Computed values

Calculations on Ga5AlP4As2 in Cm with GFN1-xTB (tight binding) yield a bulk modulus of 65 GPa.

Calculations on ZnGeTi2O6 in R3 (-3% biaxial strain in the (0001) plane, other dimensions held) with DFT (PBEsol) (remark: doubtful) yield an electron effective mass of 1.67 electron masses.

With PBE+D3(BJ), we obtain for beta-MgCl₂ a volume of 22 Å³ per atom. As measured, MgCl2 (P-3m1) has a volume of 22.68 Å³/atom (diffraction).

With PET-OMat-S (machine-learned potential), we obtain for Si₇Ge₄Sn₃ in No. 8 ((010) in-plane biaxial strain of +3.6%) an energy relative to the unstrained cell of 25.40 meV/atom and a mean in-plane stress, positive in tension of 4.429 GPa.